Computed values

r2SCAN predicts that palladium nickel oxide (PdNiO2) (space group R-3m, rhombohedral) ((0001) biaxial strain, ε = +1%) has an atomic volume of 10.7 Å³ per atom.
PBEsol gives AuInSn intermetallic (space group P2/m, monoclinic) an atomic volume of 22.6 Å³ per atom.
r2SCAN gives tantalum arsenide (TaAs2) (space group P-1, triclinic) an atomic volume of 18.1 Å³ per atom.
SevenNet-0 (machine-learned potential) gives YNi4In intermetallic (space group F-43m, cubic) an atomic volume of 14.6 Å³ per atom.
PBEsol gives spinel ZnGa2O4 (space group Fd-3m) (+1.5% uniaxial strain along [110]) an atomic volume of 10.4 Å³ per atom.
r²SCAN+SOC predicts that ZrAg2Ga intermetallic (space group I4/mmm, tetragonal) has an atomic volume of 18.0 Å³ per atom.
PBEsol gives MnFe2Ga (space group Fm-3m) (remark: not the ground state) an atomic volume of 11.0 Å³ per atom.
Experimentally, InTe (Fm-3m) has a volume of 29.22 Å³/atom (diffraction). optB86b-vdW gives indium telluride (InTe) (space group R3m, rhombohedral) an atomic volume of 35.9 Å³ per atom.